Cr₂NbC₂ in R3̄m (uniaxially strained by +1.5% along [11̄00], zero transverse strain) was studied in SevenNet-l3i5 (machine-learned potential) (remark: without LO-TO splitting), where its highest optical phonon frequency at Γ equals 676 cm⁻¹.
Within PBEsol, Ni₄Mo in I4/m is found to have a near-Fermi-level density of states (DOS, window half-width ≈ 0.2 eV) of 1.030 states/eV per atom, an orientationally averaged unscreened plasma frequency of 3.249 eV, a ħω_p,c of 3.738 eV, a ⟨ρλ⟩ (orientational average) of 10.33 10⁻¹⁶ Ω m², a ρλ figure of merit for basal-plane transport of 11.56 10⁻¹⁶ Ω m² and a ρλ product along [001] of 8.516 10⁻¹⁶ Ω m².
GaCuMn in P6₃/mmc ((112̄0) plane strained biaxially by +2.4%, remaining dimensions unchanged) was studied in PBEsol, where its theoretical E_g equals 0.00 eV.
Within PBEsol, PuCs₂Br₅Cl in Cm is found to have a crystallographic density D_x of 4.914 g cm⁻³, a nearest-neighbor distance averaged over all atoms of 2.922 Å, a cell length a of 13.19 Å, a cell parameter along the b axis of 7.671 Å, a c-axis lattice parameter of 6.312 Å and an angle β between the conventional lattice vectors a and c of 90.02 °.
GaAl2P2As in I-4m2 was studied in rSCAN, where its cell volume per atom equals 21.3 Å^3/atom.
Within r2SCAN+D3(BJ), Bi₃SbS₄Br₄ in P1 ((100) plane strained biaxially by +2.4%, remaining dimensions unchanged) (remark: without LO-TO splitting) is found to have a highest optical phonon frequency at Γ of 323 cm⁻¹.
Within PBEsol, PtPdTl in C2/m is found to have an enthalpy of formation of -0.12 eV per atom.
SnCa₃F₂ in Cmcm was studied in WC, where its wavenumber of the lowest-lying optical phonon at the Brillouin zone centre (negative if imaginary) equals 46.45 cm⁻¹.
Within TM, rutile hafnium oxide in P4₂/mnm is found to have a cell volume per atom of 12.5 Å^3/atom. As measured, HfO2 (P21/c) has a volume of 11.53 Å³/atom (diffraction).
Within r²SCAN, MoZr₃ in Immm is found to have a cell volume per atom of 21.1 Å^3/atom.
Al₃Cd₃Sb₃SO₂ in Cm was studied in HSE06, where its enthalpy of formation equals -0.70 eV per atom.
Within LDA, Bi₂Mg₂Ca in P3̄m1 is found to have a cell volume per atom of 28.6 Å^3/atom. Experimentally, it has a volume of 29.76 Å³/atom (diffraction).
Within PET-OMat-S (machine-learned potential), CdZnBa₄ in Cmmm ((001) plane strained biaxially by -4.5%, remaining dimensions unchanged) (remark: without LO-TO splitting) is found to have a highest optical phonon frequency at Γ of 104 cm⁻¹.
LaTaAs in P4/nmm was studied in optB88-vdW, where its cell volume per atom equals 23.3 Å^3/atom.
Within WC, PtCaSiGe₂ in I4mm (+1.2% (110) biaxial strain) is found to have a near-Fermi-level density of states (DOS, window half-width ≈ 0.2 eV) of 0.327 states/eV per atom.
Within mBEEF, CrTiAg₂S₄ in P2/m (remark: doubtful) is found to have a cell volume per atom of 20.6 Å^3/atom.
Within SevenNet-0 (machine-learned potential), CaZrGeO5 in C2/c is found to have a cell volume per atom of 13.9 Å^3/atom.
Within HSE06, ThLi₂GeSe₄ in P2/m is found to have a cell length a of 6.789 Å, a cell parameter along the b axis of 4.142 Å, a c-axis lattice parameter of 7.081 Å, a crystallographic density D_x of 5.613 g cm⁻³, a nearest-neighbor distance averaged over all atoms of 2.825 Å and an angle β between the conventional lattice vectors a and c of 109.5 °.
YLiCl₄ in C2/m (-1% uniaxial deformation along [010]) was studied in rVV10, where its wavenumber of the lowest-lying optical phonon at the Brillouin zone centre (negative if imaginary) equals 67.24 cm⁻¹.
Within r²SCAN, rhombohedral BaTiO3 in R3m (+2.4% biaxial strain in the (0001) plane, other dimensions held) is found to have a strain energy of 14.20 meV atom⁻¹ and a ⟨σ_∥⟩ (tension positive) of 6.797 GPa.
ScMgNO in P4/mmm was studied in TM, where its cell volume per atom equals 10.6 Å^3/atom.
ZrAu₂P₂ in P3̄m1 was studied in r²SCAN, where its enthalpy of formation equals -0.45 eV per atom.
Within r²SCAN, Cd₂Hg₂S₃Se in P3m1 is found to have a crystallographic density D_x of 6.258 g cm⁻³, a nearest-neighbor distance averaged over all atoms of 2.568 Å, a cell length a of 4.225 Å, a c-axis lattice parameter of 13.75 Å and an average distance from the Hg site to its 4 nearest neighbors of 2.589 Å.
Within PBEsol, BaLiCu2 in R3m is found to have a wavenumber of the lowest-lying optical phonon at the Brillouin zone centre (negative if imaginary) of 49.41 cm⁻¹, a phonon-limited basal-plane resistivity at 300 K of 52.12 micro-ohm cm, a ρ_ph(300 K) along c of 111.4 micro-ohm cm, a λ of 0.683 and an electron mean free path λ (300 K) of 2.930 nm.